DFT results

compound  space group  system  theory  remark  cell volume per atom [Å³ per atom]  measured
MoCr2C  Cmcm  -1.5% uniaxial strain along [100]  PET-OMat-S (machine-learned potential)  -  10.6  -
β-AgGaO₂  -  -  r2SCAN meta-GGA  -  13.7  volume 13.59 Å³/atom (293 K, diffraction)
hexagonal Na₃Ba₃As₂Bi  P-62m  under 3 GPa pressure  HSE06 hybrid DFT  -  29.6  -
MnRhCoGe  F-43m  -2% uniaxial strain along [111]  PET-OMat-S (machine-learned potential)  -  12.9  -
cubic TiS₂  -  +1% equibiaxial strain in (110)  DFT-LDA  -  18.2  unstrained TiS2 (C2/m): volume 39.12 Å³/atom (diffraction)
trigonal AgAuNiSn  P3m1  -  r²SCAN-L  -  18.1  -
monoclinic Ba₂Si₃O₈  C2/m  -  r2SCAN meta-GGA  -  13.6  Ba2Si3O8 (P21): volume 15.67 Å³/atom (diffraction)
SiHF3  P63  at 2 GPa  PET-OMat-S+D3(BJ) (machine-learned potential)  -  12.7  -
orthorhombic In₂Te  Cmcm  under 1 GPa pressure  DFT (PBEsol)  -  28.6  -
hexagonal Pt₂Si₃  P6₃/mmc  -  DFT (PBEsol)  -  15.8  -
tetragonal ScMn₂Sn₂  I4/mmm  -  DFT (PBEsol)  not the ground state  18.7  -
tetragonal Ba₂ZrS₂Te₂  I4/mmm  uniaxially strained by +3% along [001]  r2SCAN meta-GGA  -  32.7  -
trigonal TiW₂O₈  P-3m1  -  rev-vdW-DF2  -  15.3  -
Ba2Ge2AsP3  C2  -0.8% uniaxial strain along [001]  DFT (PBEsol)  -  25.8  -
A15 Nb₃Sn  Pm-3n  +2% equibiaxial strain in (001)  r2SCAN meta-GGA  -  19.0  unstrained Nb3Sn (Pm-3n): volume 18.33 Å³/atom (diffraction)
orthorhombic KAsHf₂O₆  Amm2  under 9 GPa pressure  r2SCAN meta-GGA  -  13.0  -